Computed values

DFT-PBEsol predicts that Li2CaMgCl6 (R3) has a static dielectric constant of 8.5.

DFT-r2SCAN gives CaY2TiO6 (R3) a static dielectric constant of 18.3.

DFT-PBEsol predicts that NaCuC2 (P4/mmm, No. 123) (+1% uniaxial strain along [100], other dimensions held) (remark: doubtful) has a static dielectric constant of 7.0.

DFT-r2SCAN predicts that Ca4LaB3O10 (Cm, No. 8) (at 10 GPa) has a static dielectric constant of 9.7. As measured, Ca4LaB3O10 (Cm) at ambient pressure has a static permittivity of 9.87 (along a, free permittivity ε11).